First-principles data

BaPt3 (#166), -4.5% uniaxial strain along [11-20] by MACE-MPA-0 (machine-learned potential) (remark: without LO-TO splitting) -> maximum zone-center phonon frequency (no LO-TO splitting) 190 cm^-1
Cl6HfHg (#148), +1.5% uniaxial strain along [0001] by r2SCAN+D3(BJ)-ATM (remark: without LO-TO splitting) -> maximum zone-center phonon frequency (no LO-TO splitting) 341 cm^-1
CuFeN (#129), at 4 GPa by r²SCAN (remark: without LO-TO splitting) -> maximum zone-center phonon frequency (no LO-TO splitting) 546 cm^-1
CoIr3Sb4Te4 (#146), -1.2% biaxial strain in the (0001) plane by GGA-PBEsol (remark: without LO-TO splitting) -> maximum zone-center phonon frequency (no LO-TO splitting) 246 cm^-1
OSb2Sr4 (#107), +2.4% biaxial strain in the (001) plane by r²SCAN (remark: without LO-TO splitting) -> maximum zone-center phonon frequency (no LO-TO splitting) 263 cm^-1
CdI2-type NiO2, -1.6% uniaxial strain along [1-100] by SevenNet-0+D3(BJ) (machine-learned potential) (remark: without LO-TO splitting) -> maximum zone-center phonon frequency (no LO-TO splitting) 534 cm^-1
tetragonal perovskite BaO3Ti, -1.6% biaxial strain in the (110) plane by r²SCAN (remark: without LO-TO splitting) -> maximum zone-center phonon frequency (no LO-TO splitting) 533 cm^-1; vs experiment: unstrained BaO3Ti (P4mm): highest zone-centre phonon 515 cm⁻¹ (single crystal, Raman)
CdI2-type VI2 (P-3m1), -1.5% uniaxial strain along [1-100] by MACE-MPA-0+D3(BJ) (machine-learned potential) (remark: without LO-TO splitting) -> maximum zone-center phonon frequency (no LO-TO splitting) 215 cm^-1
Cd4P2RbSb (#166) by r²SCAN (remark: without LO-TO splitting) -> maximum zone-center phonon frequency (no LO-TO splitting) 267 cm^-1
Ag2MgSnTe4 (#82) by MACE-MPA-0 (machine-learned potential) (remark: without LO-TO splitting) -> maximum zone-center phonon frequency (no LO-TO splitting) 215 cm^-1
Ni4S3Te (#6), +1.5% uniaxial strain along [100], other dimensions held by r2SCAN+rVV10 (remark: without LO-TO splitting) -> maximum zone-center phonon frequency (no LO-TO splitting) 362 cm^-1
Ag4CaCdS4 (#12) by PET-OMAD-S+D3(BJ) (machine-learned potential) (remark: without LO-TO splitting) -> maximum zone-center phonon frequency (no LO-TO splitting) 282 cm^-1
V2Si (I4/mcm) by LDA (remark: without LO-TO splitting) -> maximum zone-center phonon frequency (no LO-TO splitting) 536 cm^-1
FrInSe2 (#166) by HISS (remark: without LO-TO splitting) -> maximum zone-center phonon frequency (no LO-TO splitting) 185 cm^-1
SiSn7 (#160), -0.75% biaxial strain in the (11-20) plane by PET-OMAD-S (machine-learned potential) (remark: without LO-TO splitting) -> maximum zone-center phonon frequency (no LO-TO splitting) 313 cm^-1
AsGa2Sb (#156), +2.4% uniaxial strain along [11-20] by MACE-MPA-0 (machine-learned potential) (remark: without LO-TO splitting) -> maximum zone-center phonon frequency (no LO-TO splitting) 231 cm^-1
NiSn (P63/mmc) by GGA-PBEsol (remark: without LO-TO splitting) -> maximum zone-center phonon frequency (no LO-TO splitting) 263 cm^-1
Cd2GeO4 (C2/m) by r²SCAN (remark: without LO-TO splitting) -> maximum zone-center phonon frequency (no LO-TO splitting) 696 cm^-1
CoNb4 (#87), on the lattice of Nb4Rh by HSE (remark: without LO-TO splitting) -> maximum zone-center phonon frequency (no LO-TO splitting) 245 cm^-1
Cd2O8Sn3 (#12) by HSE (remark: without LO-TO splitting) -> maximum zone-center phonon frequency (no LO-TO splitting) 668 cm^-1
Ba2O6RuSc (#225) by HSE (remark: not the ground state; without LO-TO splitting) -> maximum zone-center phonon frequency (no LO-TO splitting) 781 cm^-1
AsCaNaO4 (#82) by GGA-PBEsol (remark: without LO-TO splitting) -> maximum zone-center phonon frequency (no LO-TO splitting) 800 cm^-1
Mo2V3 (#166) by r²SCAN (remark: without LO-TO splitting) -> maximum zone-center phonon frequency (no LO-TO splitting) 278 cm^-1
β-Ge3N4 (P63/m) by r²SCAN (remark: without LO-TO splitting) -> maximum zone-center phonon frequency (no LO-TO splitting) 914 cm^-1; vs experiment: Ge3N4 (Fd-3m): highest zone-centre phonon 856 cm⁻¹ (powder, Raman spectroscopy)